Computed values

Q: What does rVV10 give for orthorhombic gadolinium orthoferrite?
A: The isotropic modulus of rigidity is 68.1 GPa, the Young's modulus of a randomly oriented polycrystal is 180 GPa, the isotropic Poisson's ratio is 0.321, the c11 is 251 GPa, the c12 is 139 GPa and the c13 is 126 GPa.

Q: What does rev-vdW-DF2 give for BeTe (F-43m)?
A: The isotropic modulus of rigidity is 40.3 GPa, the Young's modulus of a randomly oriented polycrystal is 98.0 GPa, the isotropic Poisson's ratio is 0.217, the c11 is 96.8 GPa, the c12 is 38.2 GPa and the c13 is 38.2 GPa.
As measured, BeTe (F-43m) has a C11 of 89 GPa (film, Raman frequencies of folded acoustic phonons).

Q: What does LDA give for silver (Ag) (Fm-3m)?
A: The isotropic modulus of rigidity is 38.5 GPa, the Young's modulus of a randomly oriented polycrystal is 106 GPa, the isotropic Poisson's ratio is 0.374, the c11 is 167 GPa, the c12 is 126 GPa and the c13 is 126 GPa.
Measurements on it find a shear modulus of 30.3 GPa (293 K, isotropic aggregate), a Young's modulus of 76 GPa (fcc, 293 K), a Poisson's ratio of 0.367 (fcc), a C11 of 124 GPa (single crystal, 300 K) and a C12 of 97.3 GPa (0 K, adiabatic).

Q: What does r²SCAN+D3 give for TmPO4 (I41/amd)?
A: The isotropic modulus of rigidity is 77.2 GPa, the Young's modulus of a randomly oriented polycrystal is 201 GPa, the isotropic Poisson's ratio is 0.302, the c11 is 322 GPa, the c12 is 35.1 GPa and the c13 is 109 GPa.
In the lab, it shows a Young's modulus of 162 GPa (polycrystal, 98% dense) and a Poisson's ratio of 0.303 (polycrystal, 98% dense).

Q: What does PBEsol give for half-Heusler HfCoSb (F-43m)?
A: The isotropic modulus of rigidity is 89.8 GPa, the Young's modulus of a randomly oriented polycrystal is 226 GPa, the isotropic Poisson's ratio is 0.258, the c11 is 300 GPa, the c12 is 83.4 GPa and the c13 is 83.4 GPa.
Experimentally, it has a Young's modulus of 192 GPa (sound velocities).

Q: What does rVV10 give for gamma′-Ni3Al (Pm-3m)?
A: The isotropic modulus of rigidity is 86.1 GPa, the Young's modulus of a randomly oriented polycrystal is 223 GPa, the isotropic Poisson's ratio is 0.295, the c11 is 244 GPa, the c12 is 151 GPa and the c13 is 151 GPa.
In experiments on Ni3Al (Pm-3m), the shear modulus is 77 GPa (γ', polycrystalline average), the Young's modulus is 203.1 GPa (L1_2), the Poisson's ratio is 0.3 (L1_2), the C11 is 230 GPa (L1_2, extrapolated to 0 K) and the C12 is 148 GPa (L1_2, single crystal, 298 K).

Q: What does rev-vdW-DF2 give for orthorhombic nickel monosilicide (Pnma)?
A: The isotropic modulus of rigidity is 82.3 GPa, the Young's modulus of a randomly oriented polycrystal is 212 GPa, the isotropic Poisson's ratio is 0.291, the c11 is 270 GPa, the c12 is 163 GPa and the c13 is 96.3 GPa.
As measured, NiSi (Pnma) has a Young's modulus of 132 GPa (average in polycrystalline thin film).

Task: estimate the HSE06+D3 result for LaNiO2 (P4/mmm).
Answer: isotropic modulus of rigidity 80.6 GPa, Young's modulus of a randomly oriented polycrystal 209 GPa, isotropic Poisson's ratio 0.294, c11 359 GPa, c12 142 GPa and c13 65.7 GPa

Task: estimate the optB88-vdW result for Cs₂W₃O₉(TeO₃) (P6₃).
Answer: isotropic modulus of rigidity 32.3 GPa, Young's modulus of a randomly oriented polycrystal 81.9 GPa, isotropic Poisson's ratio 0.269, c11 159 GPa, c12 61.0 GPa and c13 31.7 GPa

Task: estimate the r²SCAN0 result for MgIn2S4 (Imma).
Answer: isotropic modulus of rigidity 31.5 GPa, Young's modulus of a randomly oriented polycrystal 83.6 GPa and isotropic Poisson's ratio 0.327

Q: What does revPBE give for hexavanadium tridecaoxide (V₆O₁₃) (C2/m)?
A: The isotropic modulus of rigidity is 55.6 GPa, the Young's modulus of a randomly oriented polycrystal is 146 GPa, the isotropic Poisson's ratio is 0.312, the c11 is 262 GPa, the c12 is 152 GPa and the c13 is 84.4 GPa.

Task: estimate the revTPSS result for dhcp lanthanum.
Answer: isotropic modulus of rigidity 17.0 GPa, Young's modulus of a randomly oriented polycrystal 41.8 GPa, isotropic Poisson's ratio 0.228, c11 50.6 GPa, c12 18.3 GPa and c13 8.9 GPa
Measurements on it find a shear modulus of 14.3 GPa (dhcp, 300 K), a Young's modulus of 37 GPa (hexagonal) and a Poisson's ratio of 0.288 (A3 (hexagonal)).

Q: What does RPBE give for antifluorite Mg2Sn (Fm-3m)?
A: The isotropic modulus of rigidity is 27.1 GPa, the Young's modulus of a randomly oriented polycrystal is 65.8 GPa, the isotropic Poisson's ratio is 0.214, the c11 is 68.8 GPa, the c12 is 23.0 GPa and the c13 is 23.0 GPa.
When Mg2Sn (Fm-3m) is measured, the shear modulus is 34.2 GPa (Voigt average from measured stiffnesses), the C11 is 82 GPa and the C12 is 20.8 GPa (300 K).

Q: What does vdW-DF3-opt2 give for cubic magnesium germanide?
A: The isotropic modulus of rigidity is 44.2 GPa, the Young's modulus of a randomly oriented polycrystal is 103 GPa, the isotropic Poisson's ratio is 0.168, the c11 is 112 GPa, the c12 is 22.0 GPa and the c13 is 22.0 GPa.
Measurements on it find a shear modulus of 46.8 GPa (Voigt average from measured stiffnesses), a C11 of 118 GPa (single crystal, 298 K, adiabatic) and a C12 of 23 GPa (sound velocities).

Q: What does PBE+D3 give for brucite Mg(OH)2 (P-3m1)?
A: The isotropic modulus of rigidity is 42.1 GPa, the Young's modulus of a randomly oriented polycrystal is 101 GPa, the isotropic Poisson's ratio is 0.199, the c11 is 164 GPa, the c12 is 46.1 GPa and the c13 is 14.2 GPa.
Measurements on it find a shear modulus of 33.4 GPa (Brillouin elastic constants), a C11 of 156.7 GPa (brucite, trigonal, single crystal, 300 K, Brillouin scattering), a C12 of 44.4 GPa (brucite (CdI2-type, trigonal), single crystal, 300 K, Brillouin spectroscopy) and a C13 of 12 GPa (brucite, trigonal, single crystal, 300 K, Brillouin scattering).

Task: estimate the optB86b-vdW result for dicalcium nitride (Ca₂N) (R-3m).
Answer: isotropic modulus of rigidity 16.5 GPa, Young's modulus of a randomly oriented polycrystal 43.2 GPa, isotropic Poisson's ratio 0.306, c11 105 GPa, c12 29.1 GPa and c13 6.9 GPa

Task: estimate the BEEF-vdW result for filled skutterudite LaFe₄Sb₁₂.
Answer: isotropic modulus of rigidity 55.0 GPa, Young's modulus of a randomly oriented polycrystal 133 GPa, isotropic Poisson's ratio 0.214, c11 178 GPa, c12 28.1 GPa and c13 28.1 GPa
In the lab, it shows a shear modulus of 57 GPa (skutterudite, 298 K, 99% dense), a Young's modulus of 141 GPa (skutterudite, 298 K, 99% dense) and a Poisson's ratio of 0.23 (skutterudite, 298 K, 99% dense).

Task: estimate the r²SCAN+D3 result for PbFeO(BO₃) (Pnma).
Answer: isotropic modulus of rigidity 36.3 GPa, Young's modulus of a randomly oriented polycrystal 93.4 GPa, isotropic Poisson's ratio 0.286, c11 66.9 GPa, c12 40.2 GPa and c13 76.0 GPa

Task: estimate the LAK result for Ti₂InC MAX phase.
Answer: isotropic modulus of rigidity 105 GPa, Young's modulus of a randomly oriented polycrystal 249 GPa, isotropic Poisson's ratio 0.187, c11 300 GPa, c12 64.2 GPa and c13 52.4 GPa

Task: estimate the vdW-DF-cx result for potassium magnesium carbonate (K₂Mg(CO₃)₂) (R-3m).
Answer: isotropic modulus of rigidity 25.4 GPa, Young's modulus of a randomly oriented polycrystal 66.4 GPa, isotropic Poisson's ratio 0.309, c11 167 GPa, c12 50.7 GPa and c13 26.4 GPa

Task: estimate the PBE result for alunite (KAl₃(SO₄)₂(OH)₆).
Answer: isotropic modulus of rigidity 42.4 GPa, Young's modulus of a randomly oriented polycrystal 99.4 GPa, isotropic Poisson's ratio 0.172, c11 162 GPa, c12 39.6 GPa and c13 16.9 GPa

Q: What does revTPSS give for 1T-TiSe2 (P-3m1)?
A: The isotropic modulus of rigidity is 22.6 GPa, the Young's modulus of a randomly oriented polycrystal is 52.9 GPa, the isotropic Poisson's ratio is 0.171, the c11 is 109 GPa, the c12 is 21.0 GPa and the c13 is 6.5 GPa.
Experimentally, TiSe2 (P-3m1) has a C11 of 120 GPa (trigonal, single crystal, inelastic neutron scattering) and a C12 of 42 GPa (trigonal, single crystal, inelastic neutron scattering).

Q: What does LDA give for eta-TiNi₃ (P6₃/mmc)?
A: The isotropic modulus of rigidity is 116 GPa, the Young's modulus of a randomly oriented polycrystal is 300 GPa, the isotropic Poisson's ratio is 0.289, the c11 is 405 GPa, the c12 is 164 GPa and the c13 is 140 GPa.

Task: estimate the optB88-vdW result for B1 lanthanum monosulfide.
Answer: isotropic modulus of rigidity 40.4 GPa, Young's modulus of a randomly oriented polycrystal 104 GPa, isotropic Poisson's ratio 0.292, c11 203 GPa, c12 23.9 GPa and c13 23.9 GPa

Task: estimate the vdW-DF2 result for tetraberyllium boride (Be₄B) (P4/nmm).
Answer: isotropic modulus of rigidity 150 GPa, Young's modulus of a randomly oriented polycrystal 330 GPa, isotropic Poisson's ratio 0.105, c11 370 GPa, c12 -13.7 GPa and c13 57.2 GPa
Experiment gives it a shear modulus of 135 GPa (ceramic, contains BeO and BeB2 impurities, some porosity) and a Poisson's ratio of 0.094 (ceramic, 1.5% voids).

Q: What does revPBE+D3 give for CsCl-type TmCd?
A: The isotropic modulus of rigidity is 31.8 GPa, the Young's modulus of a randomly oriented polycrystal is 82.4 GPa, the isotropic Poisson's ratio is 0.294, the c11 is 86.0 GPa, the c12 is 56.9 GPa and the c13 is 56.9 GPa.

Task: estimate the HSE06 result for titanite-type CaSi₂O₅.
Answer: isotropic modulus of rigidity 84.0 GPa, Young's modulus of a randomly oriented polycrystal 218 GPa, isotropic Poisson's ratio 0.297, c11 269 GPa, c12 92.4 GPa and c13 94.4 GPa

Task: estimate the r²SCAN0 result for C15 CaAl₂.
Answer: isotropic modulus of rigidity 44.2 GPa, Young's modulus of a randomly oriented polycrystal 107 GPa, isotropic Poisson's ratio 0.209, c11 127 GPa, c12 28.3 GPa and c13 28.3 GPa
In the lab, it shows a Young's modulus of 85.5 GPa (nanoindentation) and a C11 of 97 GPa.

Task: estimate the revTPSS result for zinc-blende AlP (F-43m).
Answer: isotropic modulus of rigidity 47.2 GPa, Young's modulus of a randomly oriented polycrystal 120 GPa, isotropic Poisson's ratio 0.269, c11 129 GPa, c12 65.5 GPa and c13 65.5 GPa

Q: What does AM05 give for Bi₂Ge₃O₉ (P6₃/m)?
A: The isotropic modulus of rigidity is 30.8 GPa, the Young's modulus of a randomly oriented polycrystal is 73.2 GPa, the isotropic Poisson's ratio is 0.190, the c11 is 92.7 GPa, the c12 is 11.3 GPa and the c13 is 20.9 GPa.

Task: estimate the PBE+D3 result for rock-salt potassium chloride (Fm-3m).
Answer: isotropic modulus of rigidity 10.1 GPa, Young's modulus of a randomly oriented polycrystal 25.7 GPa, isotropic Poisson's ratio 0.274, c11 46.1 GPa, c12 5.3 GPa and c13 5.3 GPa
Measurements on KCl (Fm-3m) find a shear modulus of 9.46 GPa (rock salt, single crystal, 298 K, Hill average of single-crystal elastic constants, ultrasonic pulse), a Young's modulus of 24.1 GPa, a Poisson's ratio of 0.278 (rock salt, 295 K, Hill average from single-crystal elastic constants, ultrasonic pulse), a C11 of 40.95 GPa (sylvite, single crystal, 298 K) and a C12 of 6.6 GPa (rocksalt).

Q: What does revPBE+D3 give for rock-salt yttrium monosulfide?
A: The isotropic modulus of rigidity is 48.3 GPa, the Young's modulus of a randomly oriented polycrystal is 126 GPa, the isotropic Poisson's ratio is 0.298, the c11 is 272 GPa, the c12 is 19.8 GPa and the c13 is 19.8 GPa.
Experimentally, YS (Fm-3m) has a shear modulus of 48.88 GPa (NaCl type, polycrystal), a Young's modulus of 125.5 GPa (single crystal, isotropic average of ultrasonic single-crystal elastic constants), a Poisson's ratio of 0.284 (NaCl type, polycrystal), a C11 of 250 GPa and a C12 of 20 GPa.